{"compound": "barium ruthenate (BaRuO3)", "space_group": "Cmmm", "system": "at the lattice parameters of SrRuO3", "expt.": "unstrained BaRuO3 (3C cubic perovskite, Pm-3m): saturation moment per atom = 0.16 μB", "method": "PBE", "magnetic moment [μB/atom]": 0.3}
{"compound": "W2Se3S", "system": "two-dimensional crystal, biaxial strain ε∥ = +4.8%", "method": "HSE06@PBE", "calculated lowest direct bandgap [eV]": 1.600}